DFT results

| Crystal | Space group | Case | Functional | Remark | Result | measured |
|---|---|---|---|---|---|---|
| MnCoPd3Cu3 | Pmm2 | - | PBE | - | volumetric mass density 9.538 g/cc; average distance from each atom to its closest neighbor 2.623 Å; a 3.643 Å; b 3.843 Å; cell parameter along the c axis 7.756 Å; average distance from the Cu site to its 12 nearest neighbors 2.672 Å | - |
| platinum monogermanide (PtGe) | F-43m | - | PBE | - | volumetric mass density 10.02 g/cc; average distance from each atom to its closest neighbor 2.434 Å; a 5.621 Å; average distance from the Pt site to its 4 nearest neighbors 2.434 Å | - |
| Ba2CaSn3O9 | Cmmm | - | PBEsol | - | volumetric mass density 6.608 g/cc; average distance from each atom to its closest neighbor 2.199 Å; a 5.789 Å; b 17.31 Å; cell parameter along the c axis 4.086 Å; average distance from the Sn site to its 6 nearest neighbors 2.044 Å | - |
| Sb2Se2Te | R3m | - | PBE+D3(BJ) | - | volumetric mass density 6.300 g/cc; average distance from each atom to its closest neighbor 2.909 Å; a 4.106 Å; cell parameter along the c axis 28.65 Å; average distance from the Sb site to its 6 nearest neighbors 2.941 Å | a = 4.112, c = 29.495 Å (diffraction) |
| CuCo2O4 | Fd-3m | - | PBEsol | - | volumetric mass density 6.353 g/cc; average distance from each atom to its closest neighbor 1.898 Å; a 8.006 Å; average distance from the Co site to its 6 nearest neighbors 1.892 Å | a = 8.054 Å (spinel) |
| AsSbSeTe2 | Cm | - | PBEsol | - | volumetric mass density 6.351 g/cc; average distance from each atom to its closest neighbor 2.836 Å; a 19.62 Å; b 4.066 Å; cell parameter along the c axis 7.011 Å; interaxial angle β in the conventional cell 96.84 deg | - |
| Hf2CN | P-3m1 | - | PBE | - | volumetric mass density 13.07 g/cc; average distance from each atom to its closest neighbor 2.293 Å; a 3.194 Å; cell parameter along the c axis 5.509 Å; average distance from the Hf site to its 6 nearest neighbors 2.302 Å | - |
| TaW2 | I4/mmm | - | PBEsol | - | volumetric mass density 18.69 g/cc; average distance from each atom to its closest neighbor 2.744 Å; a 3.185 Å; cell parameter along the c axis 9.610 Å; average distance from the Ta site to its 8 nearest neighbors 2.784 Å | - |
| cubic LaAlO3 | Pm-3m | +1% uniaxial strain along [001] | PBE | - | volumetric mass density 6.389 g/cc; average distance from each atom to its closest neighbor 2.062 Å; shortest Al nearest-neighbour distance 1.900 Å; d_max from Al to its first coordination shell 1.924 Å; avg. transverse strain ε_T -0.269 % | unstrained LaAlO3 (rhombohedral perovskite, R-3c): density 6.51 g/cm³ |
| K2AuGaI6 | P4/mmm | - | PBE | - | volumetric mass density 4.666 g/cc; average distance from each atom to its closest neighbor 3.097 Å; a 5.824 Å; cell parameter along the c axis 11.61 Å; average distance from the Ga site to its 6 nearest neighbors 2.867 Å | - |
| zinc aluminate spinel | - | -0.8% uniaxial strain along [001] | PBE | - | volumetric mass density 4.465 g/cc; average distance from each atom to its closest neighbor 1.932 Å; shortest Zn nearest-neighbour distance 1.973 Å; d_max from Zn to its first coordination shell 1.973 Å; avg. transverse strain ε_T 0.284 % | unstrained ZnAl2O4 (gahnite, Fd-3m): density 4.62 g/cm³ (298 K, specific gravity) |
| Ti3C2Cr | P6_3/mmc | - | PBEsol | - | volumetric mass density 5.170 g/cc; average distance from each atom to its closest neighbor 2.195 Å; a 3.000 Å; cell parameter along the c axis 18.10 Å; average distance from the Cr site to its 6 nearest neighbors 2.725 Å | - |
| SnMgO2 | P4mm | - | PBE+D3(BJ) | - | volumetric mass density 4.262 g/cc; average distance from each atom to its closest neighbor 2.054 Å; a 3.854 Å; cell parameter along the c axis 4.590 Å; average distance from the Mg site to its 4 nearest neighbors 2.002 Å | - |
| hexagonal potassium bismuthide | P6_3/mmc | - | PBE | - | volumetric mass density 2.921 g/cc; average distance from each atom to its closest neighbor 3.626 Å; a 6.224 Å; cell parameter along the c axis 11.06 Å; average distance from the Bi site to its 11 nearest neighbors 3.855 Å | density 2.98 g/cm³, a = 6.18, c = 10.93 Å (Na3As type) |
| ordered Ga0.75Al0.25As | R3m | - | PBEsol | - | volumetric mass density 4.884 g/cc; average distance from each atom to its closest neighbor 2.453 Å; a 4.009 Å; cell parameter along the c axis 39.27 Å; average distance from the As site to its 4 nearest neighbors 2.455 Å | - |
| B2AsSb | P-4m2 | - | PBEsol | doubtful | volumetric mass density 5.805 g/cc | - |
| Al5InN6 | P2/m | - | PBEsol | - | volumetric mass density 5.106 g/cc; average distance from each atom to its closest neighbor 2.038 Å; a 5.110 Å; b 2.939 Å; cell parameter along the c axis 7.228 Å; interaxial angle β in the conventional cell 90.02 deg | - |
| ZrVTe8 | P422 | - | PBEsol | - | volumetric mass density 6.775 g/cc; average distance from each atom to its closest neighbor 2.827 Å; a 6.432 Å; cell parameter along the c axis 6.891 Å; average distance from the V site to its 8 nearest neighbors 2.815 Å | - |
| Mg4TeSeS2 | Cm | - | r2SCAN | - | volumetric mass density 2.943 g/cc; average distance from each atom to its closest neighbor 2.512 Å; a 15.34 Å; b 4.217 Å; cell parameter along the c axis 7.258 Å; interaxial angle β in the conventional cell 117.8 deg | - |
| PtHf4C4Sn | P3m1 | - | r2SCAN | - | volumetric mass density 10.24 g/cc; average distance from each atom to its closest neighbor 2.194 Å; a 3.610 Å; cell parameter along the c axis 15.46 Å; d_avg (Hf site to first-shell neighbours) 2.252 Å | - |
| lead scandium niobate (Pb2ScNbO6) | Pmm2 | - | PBEsol | - | volumetric mass density 7.894 g/cc; average distance from each atom to its closest neighbor 2.036 Å; a 3.999 Å; b 8.056 Å; cell parameter along the c axis 4.233 Å; average distance from the Pb site to its 6 nearest neighbors 2.613 Å | - |
| nickel (Ni) | Im-3m | - | PBE | - | volumetric mass density 8.892 g/cc; average distance from each atom to its closest neighbor 2.424 Å; a 2.799 Å; shortest Ni–X distance (X any atom) 2.424 Å | Ni (bcc, Im-3m): a = 2.82 Å (film, for GaAs(001), epitaxial on GaAs(001), grown at 170 K); Ni (fcc, Fm-3m): density 8.8 g/cm³ (298 K) |
| GeGa2Sb2S7 | P3m1 | - | r2SCAN+rVV10 | - | volumetric mass density 4.458 g/cc; average distance from each atom to its closest neighbor 2.554 Å; a 3.717 Å; cell parameter along the c axis 21.17 Å; d_avg (S site to first-shell neighbours) 2.641 Å | - |
| PbHg5SeTe5 | P3m1 | - | PBE | - | volumetric mass density 7.092 g/cc; average distance from each atom to its closest neighbor 2.869 Å; a 4.662 Å; cell parameter along the c axis 23.97 Å; average distance from the Hg site to its 4 nearest neighbors 2.857 Å | - |
| wurtzite AlN | P63mc | - | PBE | - | volumetric mass density 3.197 g/cc; average distance from each atom to its closest neighbor 1.903 Å; a 3.130 Å; cell parameter along the c axis 5.018 Å; average distance from the Al site to its 4 nearest neighbors 1.906 Å | density 3.26 g/cm³ (hexagonal, theoretical), a = 3.112, c = 4.98 Å |
| NbN | I41md | - | r2SCAN | - | volumetric mass density 8.168 g/cc; average distance from each atom to its closest neighbor 2.219 Å; a 2.904 Å; cell parameter along the c axis 10.31 Å; average distance from the N site to its 6 nearest neighbors 2.234 Å | NbN (phase not stated): density 8470 kg/m³ |
| cubic double perovskite Pb2LuNbO6 | - | - | PBEsol | - | volumetric mass density 9.179 g/cc; average distance from each atom to its closest neighbor 2.182 Å; a 8.258 Å; average distance from the Lu site to its 6 nearest neighbors 2.154 Å | - |
| β-Si3N4 | P63/m | - | PBE | - | volumetric mass density 3.132 g/cc; average distance from each atom to its closest neighbor 1.745 Å; a 7.662 Å; cell parameter along the c axis 2.925 Å; shortest Si–X distance (X any atom) 1.742 Å | density 3.2 g/cm³ (β, whisker), a = 7.606, c = 2.909 Å (β) |
| ordered Sc0.75Al0.25N | P-43m | +0.75% uniaxial strain along [110] | r2SCAN | - | volumetric mass density 3.355 g/cc; average distance from each atom to its closest neighbor 2.003 Å; shortest Sc nearest-neighbour distance 2.100 Å; d_max from Sc to its first coordination shell 2.107 Å; avg. transverse strain ε_T -0.264 % | - |
| zinc tin nitride (ZnSnN2) | P-6m2 | - | rev-vdW-DF2 | - | volumetric mass density 6.533 g/cc; average distance from each atom to its closest neighbor 2.033 Å; a 3.522 Å; cell parameter along the c axis 5.018 Å; average distance from the Sn site to its 3 nearest neighbors 2.033 Å | - |
| alpha-copper gallium oxide | - | - | r2SCAN | - | volumetric mass density 6.302 g/cc; average distance from each atom to its closest neighbor 1.884 Å; a 2.966 Å; cell parameter along the c axis 17.15 Å; average distance from the Ga site to its 6 nearest neighbors 1.987 Å | density 6.034 g/cm³ (X-ray), a = 3.028, c = 17.112 Å (diffraction) |
| BiSbSe3 | R3m | - | PBE+D3(BJ) | - | volumetric mass density 6.928 g/cc; average distance from each atom to its closest neighbor 2.865 Å; a 4.085 Å; cell parameter along the c axis 28.24 Å; d_avg (Se site to first-shell neighbours) 2.929 Å | - |